DFT results

Task: estimate the DFT (LDA) result for C7H9N (Fdd2).
Answer: calculated band gap 3.65 eV

Task: estimate the HSEsol result for Rh4P4Se3S (R3).
Answer: calculated band gap 1.92 eV

Q: What does hybrid DFT (HSE06) give for Mg2ZrTiO6 (R3) (+2.4% biaxial strain in the (11-20) plane)?
A: The calculated band gap is 5.00 eV.

Q: What does optB88-vdW give for C1 Se2 (P4_2/mnm)?
A: The calculated band gap is 2.10 eV.

Task: estimate the DFT-PBEsol result for Hg3 Pb1 Se3 Te1 (Cm).
Answer: calculated band gap 0.42 eV

Q: What does DFT (LDA) give for ordered Sn0.125Si0.875C (R3m) (+2% biaxial strain in the (0001) plane, other dimensions held)?
A: The calculated band gap is 0.99 eV.

Q: What does r2SCAN0 give for Cd3Hg2Se5 (Imm2)?
A: The calculated band gap is 1.54 eV.

Task: estimate the hybrid DFT (HSE06) result for tin silicide (SnSi5) (P2/c).
Answer: calculated band gap 0.78 eV

Task: estimate the DFT (LDA) result for C9H9ClO3 (P2_1) (at 1.5 GPa).
Answer: calculated band gap 2.72 eV

Task: estimate the hybrid DFT (HSE06) result for Np2Rh2In (P4/mbm).
Answer: calculated band gap 0.00 eV

Task: estimate the hybrid DFT (HSE06) result for titanium tungsten phosphide (Ti2WP2) (P4/mbm).
Answer: calculated band gap 0.00 eV

Q: What does hybrid DFT (HSE06) give for α-NiMoO4 (+2.4% biaxial strain in the (100) plane)?
A: The calculated band gap is 4.18 eV.
Experimentally, unstrained NiMoO4 (monoclinic alpha-NiMoO4, C2/m) has a band gap of 2.35 eV (powder, UV-Vis absorption).

Task: estimate the vdW-DF result for nickel aluminum telluride (Ni6AlTe2) (I4mm).
Answer: calculated band gap 0.00 eV

Task: estimate the HSE06@PBE result for B6 Sb1 (R-3m).
Answer: calculated band gap 2.85 eV

Task: estimate the vdW-DF-cx result for D019 WIr3 (P6_3/mmc) (+1.6% biaxial strain in the (11-20) plane).
Answer: calculated band gap 0.00 eV

Task: estimate the DFT (r2SCAN) result for rubidium potassium copper phosphide (RbK2Cu3P2) (R-3m).
Answer: calculated band gap 1.45 eV

Q: What does WC give for Pd6CdSb (P4/mmm) (on the lattice of Pd6InSb)?
A: The calculated band gap is 0.00 eV.

Task: estimate the hybrid DFT (HSE06) result for Hg4 Se1 Sn1 Te4 (I4/mmm).
Answer: calculated band gap 0.00 eV

Q: What does r2SCAN+D3(BJ) give for phenanthrene (C14H10) (at 2 GPa)?
A: The calculated band gap is 2.78 eV.

Task: estimate the DFT-PBEsol result for AlB2-type VB2 (-2.4% biaxial strain in the (0001) plane, other dimensions held).
Answer: calculated band gap 0.00 eV
Measurements on unstrained VB2 (P6/mmm) find a band gap of 0 eV (a metal, no gap).

Q: What does HSE12s give for PtTa2Te6 (C2/m) (at 2 GPa)?
A: The calculated band gap is 0.00 eV.

Q: What does r2SCAN+rVV10 give for SnSe (P21/m) (-3% uniaxial strain along [100], other dimensions held)?
A: The calculated band gap is 0.28 eV.
In the lab, unstrained SnSe (orthorhombic alpha-SnSe, Pnma) shows a band gap of 0.96 eV (single crystal, 300 K).

Task: estimate the HSEsol result for B3 O15 P3 Pb1 Sr2 (C2).
Answer: calculated band gap 6.58 eV

Q: What does PBEsol+DMFT give for Cl1 Cr2 I1 Te2 (Pmm2) (on the lattice of Cr2Se2ClI)?
A: The calculated band gap is 0.00 eV.

Task: estimate the PBEsol+DMFT result for the Pd-Au-In compound Pd3Au3In2 (Pmmm) (-1.5% uniaxial strain along [001]).
Answer: calculated band gap 0.00 eV

Q: What does PBEsol0 give for SnSiO4 (P312) (-1.5% biaxial strain in the (0001) plane) (remark: doubtful: the cell's symmetry or starting geometry may have kept it from a lower structure)?
A: The calculated band gap is 4.41 eV.

Q: What does AM05 give for Ir2Si (P-62m)?
A: The calculated band gap is 0.00 eV.

Q: What does GW (G0W0@PBE) give for Ag6AsPO8 (R3) (-3% biaxial strain in the (10-10) plane) (remark: doubtful: the cells may differ in a second way, such as a distortion that only some of them made, so their differences needn't come from the stated change)?
A: The calculated band gap is 1.24 eV.

Task: estimate the DFT-PBEsol result for samarium iridium boride (SmIr3B) (Pm-3m) (+1.5% biaxial strain in the (001) plane).
Answer: calculated band gap 0.00 eV

Q: What does hybrid DFT (HSE06) give for gallium vanadium oxide (GaVO4) (P1)?
A: The calculated band gap is 3.80 eV.

Q: What does r2SCANh give for hafnium zirconium tin selenide (Hf2ZrSn2Se10) (P-3m1) (+2% biaxial strain in the (0001) plane)?
A: The calculated band gap is 1.31 eV.

Q: What does DSH give for lithium iron tin oxide (LiFeSn2O6) (R3) (spins up-up-down)?
A: The calculated band gap is 4.61 eV.